Mo<sub>3</sub>NbS<sub>7</sub>Se in P3m1, no. 156, Sb replacing S (site 6 of 7), 1 of 21 replaced; PBE+D3(BJ); energy of substitution 2.1 eV
FeAl2O4 in Fd-3m, neutral O vacancy, 28-atom cell; PBEsol; average outward displacement of the defect's nearest neighbors -0.107 Å; greatest distance moved by any host atom 0.377 Å
ZrTiO4 in Pmma, (100) surface, 3.9 Å film; PBE; conduction band minimum below the vacuum level 4.2 eV
2H-SiC in P63mc, (10-10) surface, 10.7 Å film, hydrogen-capped; HSE06@PBE; IP 5.5 eV
CdLi in R-3m, no. 166; PBEsol; volume 19 Å³ per atom
C<sub>2</sub>TiZr in Pmmn, no. 59, (010) facet, 9.6-Å-thick slab; PBEsol; density of electronic states g(E) within roughly 0.2 eV on either side of the Fermi level 0.209 states/eV per atom
AlAs<sub>3</sub>In<sub>2</sub> in Imm2, no. 44; PET-MAD-S 1.6 (machine-learned potential); volume 26 Å³ per atom
3R-niobium diselenide in R3m, no. 160, freestanding sheet, 4L; r²SCAN; work function 5.7 eV; vs experiment: NbSe2 (P63/mmc): work function 5.9 eV
Bi<sub>2</sub>PdPtY<sub>2</sub> in R3m, no. 160; PBEsol (remark: doubtful); C44 41.99 GPa; VRH Poisson's ratio 0.303; isotropic aggregate V<sub>P</sub> 3.855 km s⁻¹; isotropic aggregate V<sub>S</sub> 2.048 km s⁻¹; Debye temperature (elastic) 235.2 K
Al<sub>10</sub>GaInN<sub>6</sub>P<sub>6</sub> in P1, no. 1; LDA; enthalpy of formation -0.8 eV/atom
Br<sub>3</sub>I<sub>3</sub>Mg<sub>2</sub>Pb in Pm, no. 6; PBE+D3(BJ); enthalpy of formation -1.3 eV/atom
Mg6SnZnO8 in C2/m, Al substituting for Mg (site 1 of 3), 16.7% Al; PBE; a-axis length 10.90 Å; b lattice parameter 6.139 Å; c-axis lattice parameter 5.430 Å; ⟨d<sub>NN</sub>⟩ (dopant site, 6-fold coordination) 1.943 Å; lattice volume change on a per-atom basis 1.407 %
As<sub>4</sub>FeNi in R-3m, no. 166, (11-20) facet, 4.1-Å-thick slab; PBEsol (remark: doubtful); density of electronic states g(E) within roughly 0.2 eV on either side of the Fermi level 0.791 states/eV per atom
Pb<sub>2</sub>S<sub>2</sub>SeSn in P3m1, no. 156, (11-20) facet, 8.5-Å-thick slab; r²SCAN (remark: doubtful: it includes the strain energy of another functional's geometry); surface energy per unit area 0.2 J/m^2
CuInO<sub>6</sub>Sn<sub>2</sub> in R3, no. 146; r²SCAN; enthalpy of formation -1.6 eV/atom
Cu2O in Pn-3m, (111) surface, 9.8 Å film; HSEsol; calculated minimum direct band gap 1.921 eV; vs experiment: bulk Cu2O (Pn-3m): band gap 2.1 eV (298 K)